Volume: calculated and measured

C12H6O3 (C2/c)
- calculated, r2SCAN+rVV10: 9.55 Å³/atom
- experiment: 10.12 Å³/atom (200 K, diffraction)

C4H8Br2O2Zn (P21/c)
- calculated, r2SCAN+rVV10: 11.84 Å³/atom
- experiment: 12.25 Å³/atom (150 K, diffraction)

NiPtF6 (R-3)
- calculated, DFT (PBE): 12.74 Å³/atom
- calculated, DFT (LDA): 10.78 Å³/atom
- calculated, DFT (PBEsol): 11.92 Å³/atom
- calculated, r2SCAN+U: 11.96 Å³/atom
- calculated, DFT (r2SCAN): 11.89 Å³/atom
- experiment: 12.00 Å³/atom (diffraction)

DyCoSi (Pnma)
- calculated, DFT (PBE): 16.42 Å³/atom
- calculated, DFT (r2SCAN): 16.51 Å³/atom
- calculated, PET-OMat-S (machine-learned potential): 16.59 Å³/atom
- calculated, SevenNet-l3i5 (machine-learned potential): 16.61 Å³/atom
- experiment: 16.86 Å³/atom (diffraction)